DFT results

AM05 gives B31 rhodium germanide a formation enthalpy of -0.59 eV atom⁻¹. Experiment gives it a formation enthalpy of -113.8 kJ/mol (direct synthesis calorimetry).

DFT-PBEsol predicts that TaPt2Se4STe [Cm] has a formation enthalpy of -0.45 eV atom⁻¹.

DFT-r2SCAN predicts that trigonal CGeSi [P3̄m1, #164] has a formation enthalpy of 1.24 eV atom⁻¹.

vdW-DF2 predicts that hexagonal Co₄PtCu [P6̄, #174] (remark: doubtful: it includes the strain energy of another functional's geometry) has a formation enthalpy of 0.15 eV atom⁻¹.

MS-PBEl gives orthorhombic SrAuSn₂ [Cmcm, #63] (remark: doubtful: it includes the strain energy of another functional's geometry) a formation enthalpy of -0.64 eV atom⁻¹.

DFT-r2SCAN predicts that triclinic InAl₂B₂As₅ [P1, #1] (P1 atomic arrangement with 50% mixed pairs) has a formation enthalpy of -0.17 eV atom⁻¹.

DFT-PBEsol gives rhombohedral zinc metatitanate [R3̄, #148] (R3̄ atomic arrangement with 38% mixed pairs) a formation enthalpy of -2.46 eV atom⁻¹.

rev-vdW-DF2 gives monoclinic CdClI [P2/m, #10] a formation enthalpy of -1.04 eV atom⁻¹.

DFT-PBEsol gives tetragonal CuCdHgGaS₄ [I4̄, #82] a formation enthalpy of -0.49 eV atom⁻¹.

DFT-HSE06 gives orthorhombic Al₈P₅As₃ [Amm2, #38] (Amm2 atomic arrangement with 38% mixed pairs) a formation enthalpy of -0.69 eV atom⁻¹.

RPA@PBEsol gives tetragonal FePd₃ [I4/mmm, #139] (remark: doubtful: it includes the strain energy of another functional's geometry) a formation enthalpy of -0.18 eV atom⁻¹. Experimentally, FePd3 (Pm-3m) has a formation enthalpy of -63.99 kJ/mol (high-temperature direct synthesis calorimetry).

DFT-PBEsol predicts that Hg5BeS3Se3 [P3m1] has a formation enthalpy of -0.24 eV atom⁻¹.

DFT-PBEsol gives rhombohedral Hg₃Cd₂Te₅ [R3̄m, #166] a formation enthalpy of -0.13 eV atom⁻¹.

DFT-HSE06 predicts that tetragonal TaZnAl₂ [P4/mmm, #123] (remark: doubtful: it includes the strain energy of another functional's geometry) has a formation enthalpy of -0.20 eV atom⁻¹.

PET-OMAD-S (machine-learned potential) predicts that CuSnSb2 [I-42d] has a formation enthalpy of 0.13 eV atom⁻¹.

AM05 predicts that rhombohedral Sc₂CoAlO₆ [R3, #146] (remark: doubtful: it includes the strain energy of another functional's geometry) has a formation enthalpy of -2.74 eV atom⁻¹.

DFT-r2SCAN gives CoAg2Cu [P4/mmm] a formation enthalpy of 0.28 eV atom⁻¹.

DFT-HSE06 predicts that hexagonal Au₂Al [P6₃/mmc, #194] (remark: doubtful: it includes the strain energy of another functional's geometry) has a formation enthalpy of -0.28 eV atom⁻¹. When Au2Al (phase not stated) is measured, the formation enthalpy is -0.361 eV/atom (298 K).

PET-OMat-S (machine-learned potential) predicts that tetragonal KBe₄As₃ [P4/mmm, #123] has a formation enthalpy of -0.26 eV atom⁻¹.

DFT-HSE06 predicts that rhombohedral Co₃Cu₂ [R3̄m, #166] (remark: doubtful: it includes the strain energy of another functional's geometry) has a formation enthalpy of 0.01 eV atom⁻¹.

r2SCAN+SOC gives trigonal Cu₂TiN₂ [P3̄m1, #164] a formation enthalpy of -0.47 eV atom⁻¹.

DFT-PBEsol predicts that Be3CdHg3S7 [R3m] has a formation enthalpy of -0.49 eV atom⁻¹.

DFT-r2SCAN gives tetragonal RbIF [I4/mmm, #139] a formation enthalpy of -1.99 eV atom⁻¹.

PET-OMAD-S (machine-learned potential) gives orthorhombic Ge₃SnS₃Te [Amm2, #38] a formation enthalpy of -0.23 eV atom⁻¹.

r2SCAN+rVV10 gives orthorhombic Si₃O₄ [Pbam, #55] (remark: doubtful: it includes the strain energy of another functional's geometry) a formation enthalpy of -2.12 eV atom⁻¹.

LAK gives trigonal LaCu₃P₂ [P3̄m1, #164] (remark: doubtful: it includes the strain energy of another functional's geometry) a formation enthalpy of -0.64 eV atom⁻¹.

SOGGA gives monoclinic CoRuCu₁₆ [C2/m, #12] (remark: doubtful: it includes the strain energy of another functional's geometry) a formation enthalpy of 0.11 eV atom⁻¹.

LAK predicts that orthorhombic ZrCoNiZn [F222, #22] (remark: doubtful: it includes the strain energy of another functional's geometry) has a formation enthalpy of -0.13 eV atom⁻¹.

RPA@r2SCAN predicts that rhombohedral ZrSHCl [R3m, #160] has a formation enthalpy of -1.50 eV atom⁻¹.

DFT-HSE06 gives BaAu [Pm-3m] (remark: doubtful: it includes the strain energy of another functional's geometry) a formation enthalpy of -0.67 eV atom⁻¹.

SevenNet-0 (machine-learned potential) gives tetragonal Hf₅Ru [P4/mmm, #123] a formation enthalpy of -0.22 eV atom⁻¹.

r2SCAN+rVV10 gives trigonal Ni₂Cu₇ [P3̄1m, #162] a formation enthalpy of 0.02 eV atom⁻¹.